Calculated properties

crystal  space group  observed  method  G-modulus [GPa]  elastic modulus (E) [GPa]
K2Pb2O3  I2_13  -  r2SCAN+rVV10  17  43
LaFeGa6  P4/mmm  -  DFT-r2SCAN  30  80
Lu3MgZrN5  P3m1  -  DFT-r2SCAN  107  269
KTlBiF6  P3  -  DFT-r2SCAN  19  51
ZrTi2Ru  F-43m  -  DFT-r2SCAN  45  123
Ac2InWO3N3  R3  -  DFT-r2SCAN  71  185
KBa5Hf4RuTcO18  P2/m  -  DFT-r2SCAN  108  268
Be2SiO4  I-4  Be2SiO4 (R-3): shear modulus 98.9 GPa (isotropic average of measured elastic constants)  DFT-r2SCAN  106  260
AlVO(BO3)  P2_1/c  -  r2SCAN+U  97  248
Pt3Ga2As  Pnma  -  DFT-r2SCAN  56  150
Sr3Ni8B8  P-1  -  DFT-r2SCAN  48  125
BeSc2SiN4  P2_1  -  DFT-r2SCAN  94  239
Sc3Co2Pd4Sn3  I4/mmm  -  DFT-r2SCAN  47  126
La7Ti4OsO21  P-3c1  -  r2SCAN+U  68  177
SrC2  P2  -  DFT-PBEsol  20  53
Bi2Se3  R-3c  Bi2Se3 (rhombohedral, R-3m): Young's modulus 58.6 GPa (298 K, 360 nm polycrystalline (001)-oriented film on sapphire, nanoindentation)  r2SCAN+D4  11  30